Simulation summary

Formula & Space group & Case & Functional & Result & measured \\
\hline
CdSc$_{2}$S$_{4}$ & Fd$\bar{3}$m & - & r2SCAN0 & calculated band-gap energy 2.93 eV & band gap 2.3 eV (spinel) \\
KCu$_{4}$AsS$_{4}$ & P2$_{1}$ & - & r2SCAN & cell volume per atom 19.3 Å³/atom & volume 19.65 Å³/atom (293 K, diffraction) \\
Na$_{2}$SO$_{3}$ & P$\bar{3}$ & - & PBE0 & formation enthalpy -1.72 eV per atom & formation enthalpy -1090 kJ/mol (trigonal, 298 K) \\
C15 LaRu2 & Fd-3m & - & r2SCAN+D3 & La spin moment 0.03 μ_B; Ru spin moment 0.17 μ_B & - \\
LaOBr & P4/nmm & - & HSEsol & formation enthalpy -3.23 eV per atom & - \\
CsSmCdSe$_{3}$ & Cmcm & - & AM05 & cell volume per atom 32.5 Å³/atom & volume 31.66 Å³/atom (153 K, diffraction) \\
GaP & - & - & B3LYP & Debye temp. 450 K & Debye temperature 446 K (sphalerite) \\
Cs2Ag2TiS4 & P42/mcm & - & HSE06+D3 & a 5.944 angstrom; unit-cell parameter c 13.374 angstrom & a = 6.024, c = 13.566 Å (153 K, X-ray diffraction) \\
CuAu-I-type MnPt & - & - & MACE-MPA-0 (a learned potential that was trained on PBE), at its own relaxed structure and not DFT's & formation enthalpy -0.36 eV per atom & - \\
rock-salt LaP & - & geometry: r2SCAN-rVV10 & HSE06 & calculated band-gap energy 0.12 eV & - \\
ferberite (FeWO4) & P2/c & - & LAK & calculated band-gap energy 0.75 eV & - \\
ZrPd & Cmcm & - & r2SCAN & E$_{coh}$ 5.58 eV per atom & - \\
K$_{2}$Sn$_{2}$S$_{5}$ & C2/c & - & HSE06, corrected for spin-orbit coupling & calculated minimum vertical gap between the valence and conduction bands 2.65 eV & - \\
marcasite-type OsP$_{2}$ & - & - & BEEF-vdW & calculated minimum vertical gap between the valence and conduction bands 1.03 eV & - \\
V4O7 & P-1 & - & MS2 & a 5.540 angstrom; b-axis length 6.820 angstrom; unit-cell parameter c 6.980 angstrom; angle between the b and c axes 63.45 degrees; lattice angle β 71.35 degrees; angle between the a and b axes 76.40 degrees & a = 5.504 Å (four-circle X-ray diffraction, on the paper's own axes) \\
MnB$_{4}$ & P2$_{1}$/c & - & HSE06 & formation enthalpy -0.01 eV per atom & - \\
ThSi2-type BaGe$_{2}$ & I4$_{1}$/amd & - & vdW-DF2 & cell volume per atom 31.9 Å³/atom & volume 27.76 Å³/atom (diffraction) \\
YGa$_{2}$ & P6/mmm & - & HSEsol & cell volume per atom 20.4 Å³/atom & volume 21.05 Å³/atom (diffraction) \\
Bi$_{2}$Hg$_{3}$S$_{2}$Cl$_{8}$ & C2/m & - & r2SCAN & cell volume per atom 27.4 Å³/atom & volume 26.40 Å³/atom (293 K, diffraction) \\
LaOs$_{2}$ & P6$_{3}$/mmc & - & vdW-DF-cx & net spin moment 0.00 μB/atom & - \\
K$_{2}$Mn(SO$_{4}$)$_{2}$·2H$_{2}$O & P$\bar{1}$ & based on the r²SCAN + U crystal structure & PBE0 & calculated band-gap energy 6.66 eV & - \\
stannite Cu$_{2}$CoSnS$_{4}$ & - & - & PBE & cell volume per atom 19.7 Å³/atom & volume 19.63 Å³/atom (diffraction) \\
CaAlSiN$_{3}$ & Cc & - & B3LYP & cell volume per atom 11.8 Å³/atom & - \\
zinc-blende ZnSe & F-43m & - & r2SCAN+D4 & formation enthalpy -0.84 eV per atom & formation enthalpy -163 kJ/mol (298 K) \\